{"compound": "Al4TeSe2S", "space_group": "P3m1", "system": "same cell size and shape as Ga4TeSe2S", "method": "PBE0@PBE", "calculated smallest direct gap [eV]": 2.742}
{"compound": "CsRbPb2Br6", "space_group": "P4/mmm", "method": "GGA-PBE", "hole mass (harmonic mean over directions) [m_e]": 0.174}
{"compound": "TaNiSi2", "space_group": "I4/mmm", "method": "rev-vdW-DF2", "density of states within about 0.2 eV of the Fermi level [states/eV per atom]": 0.766, "mean Fermi velocity [10⁵ m/s]": 2.942}
{"compound": "Pt2Cu", "space_group": "I4/mcm", "method": "PET-OMat-S (machine-learned potential)", "volume [Å³/atom]": 14.6}
{"compound": "TaNb2B2", "space_group": "P4/mbm", "system": "(001)-plane biaxial strain: +4.5%, cell clamped out of plane", "method": "vdW-DF-C09", "density of states within about 0.2 eV of the Fermi level [states/eV per atom]": 0.336}
{"compound": "ordered Ta0.25Nb0.75C", "space_group": "R-3m", "method": "r2SCAN+SOC", "calculated band gap [eV]": 0.00}
{"compound": "NaLiBi2Hf4O12", "space_group": "Pm", "method": "MACE-MPA-0 (machine-learned potential)", "formation energy [eV/atom]": -2.85}
{"compound": "CsCl-type ScAg", "method": "GGA-PBEsol", "density of states within about 0.2 eV of the Fermi level [states/eV per atom]": 0.826, "mean Fermi velocity [10⁵ m/s]": 4.466, "melting point [K]": 1512, "expt.": "melting point 1503 K"}
{"compound": "NbTiSe3Te", "space_group": "P3m1", "system": "(0001) biaxial strain, ε = -0.75%", "method": "r²SCAN", "remark": "doubtful: the average over energy may be far from the value at the Fermi level itself, and can even change the other way", "density of states within about 0.2 eV of the Fermi level [states/eV per atom]": 0.771}
{"compound": "B2 RuAl", "space_group": "Pm-3m", "system": "+0.5% biaxial strain in the (111) plane", "method": "GGA-PBEsol", "lattice constant a [Å]": 2.983, "density [g/cm³]": 8.009, "mean distance to the nearest neighbour [Å]": 2.570, "shortest distance from Ru to its first shell of neighbours [Å]": 2.570, "longest distance from Ru to its first shell of neighbours [Å]": 2.588, "strain normal to the (111) plane [%]": -0.315, "expt.": "unstrained RuAl (Pm-3m): a = 2.992 Å (diffraction); unstrained RuAl (CsCl type (B2), Pm-3m): density 7.87 g/cm³ (theoretical density)"}
{"compound": "Hf4Sn2SiGeO16", "space_group": "P-4m2", "system": "+1.6% uniaxial strain along [110]", "method": "HSE06@PBE", "calculated band gap [eV]": 5.00}
{"compound": "WTiO4", "space_group": "Pmn2_1", "system": "(001) biaxial strain, ε = -2%", "method": "r²SCAN", "lattice constant a [Å]": 2.798, "lattice constant b [Å]": 9.359, "lattice constant c [Å]": 4.892, "density [g/cm³]": 7.666, "mean distance to the nearest neighbour [Å]": 1.934, "shortest distance from Ti to its first shell of neighbours [Å]": 1.885}